Calculated properties

With DFT-HSE06, we obtain for a (010) slab of Pb6S2SeTe3 in C2/m (19.7 Å thick film) a conduction band minimum below the vacuum level of 3.88 eV.
Calculations on the (10-10) surface of Sc2Hf3N4 in P-3m1 (5.5 Å film) with DFT-PBEsol yield a γ_surf of 2.88 J/m^2.
With DFT-PBEsol, we obtain for N substituting for S (site 2 of 3) in a sheet of Sn2S3Te (1 in 18) (remark: doubtful) a vacuum work function of 5.48 eV.
Calculations on a (10-10) slab of La-Pd-Sn compound LaPdSn in P-62m (6.6 Å thick film) with HISS yield a calculated E_gap of 0.00 eV.
Calculations on Y3PtGa3Sn2 in P-62m with MACE-MPA-0 (machine-learned potential) yield a Hill shear modulus of 26.78 GPa, a Hill-averaged Young's modulus of 71.16 GPa, an elastic stiffness c11 of 87.26 GPa, an elastic stiffness c12 of 57.70 GPa, an elastic stiffness c13 of 51.60 GPa and an elastic stiffness c33 of 133.7 GPa.
With optB88-vdW, we obtain for LaSbO4 in I41/a a CBM effective mass of 0.47 m0.
With DFT-r2SCAN, we obtain for a Cu(Mn) center (next to 10 Ir and 2 Mn) in Mn-Ir compound Mn3Ir5 in Cmmm (1/12 substitution) a unit-cell edge length a of 7.345 Å, a b-axis lattice constant of 7.774 Å, a c-axis lattice parameter of 3.879 Å, an average distance from the dopant site to its 12 nearest neighbors of 2.692 Å and a volumetric strain based on volume per atom of -0.357 %.
Experiment gives bulk Sn (α) a band gap of 0.0 eV (300 K, direct). With DFT-PBEsol, we obtain for a (101) slab of bct Sn in I4/mmm (12.8 Å thick film) a calculated E_gap of 0.00 eV.
With r²SCAN+rVV10, we obtain for the nickel platinum oxide NiPtO3 in R-3 (remark: not the ground state) an orientationally averaged effective hole mass (harmonic average) of 1.368 m0 and a largest local magnetic moment (spin contribution) of 1.632 Bohr magnetons.
Calculations on a (010) slab of calcium copper silicide Ca2Cu2Si in C2/c (11.0 Å thick film) with DFT-r2SCAN yield a vacuum work function of 3.16 eV.
Calculations on a (10-11)-cut slab of Ti-In compound Ti3In2 (thickness ≈ 8 Å, indexed as {411} in the underlying cubic cell) with DFT (LDA) yield a density of electronic states g(E) within roughly 0.2 eV on either side of the Fermi level of 1.442 states/eV per atom, a spin polarization near E_F of -8.81 % and a largest local magnetic moment (spin contribution) of 0.755 Bohr magnetons.
With vdW-DF-cx, we obtain for a (11-20) slab of tantalum niobium tungsten carbide Ta2NbWC3 in R3m (4.6 Å thick film) a density of electronic states g(E) within roughly 0.2 eV on either side of the Fermi level of 0.463 states/eV per atom.
Experiment gives BaCoO2 (P3121) a = 5.85, c = 6.73 Å (diffraction). Calculations on the barium cobalt oxide BaCoO2 in P3121 with DFT-r2SCAN yield a unit-cell edge length a of 5.854 Å and a c-axis lattice parameter of 6.748 Å.
Calculations on the rubidium aluminum sulfide RbAlS2 in Ama2 with DFT-HSE06 yield a calculated E_gap of 4.22 eV.
With DFT-PBEsol, we obtain for a neutral V(S) center in Na2Nb2Se3S in P3m1 (32-atom simulation cell, with respect to the elemental phases) a defect formation enthalpy ΔH_f of 4.22 eV.
With optB86b-vdW, we obtain for a neutral Zr(Rh) center in zirconium rhodium copper silicide ZrRhCuSi2 in I-4m2 (supercell of 25 atoms) a density of electronic states g(E) within roughly 0.4 eV on either side of the Fermi level of 0.468 states/eV per atom.